First-principles data

According to DFT-PBE, half-Heusler MgCuSn has a formation energy of -0.18 eV per atom.

At the PBE0 level, strontium fluoride (space group No. 129) shows a volume of 15.3 Å³ per atom. Measurements on SrF2 (Fm-3m) find a volume of 15.54 Å³/atom (diffraction).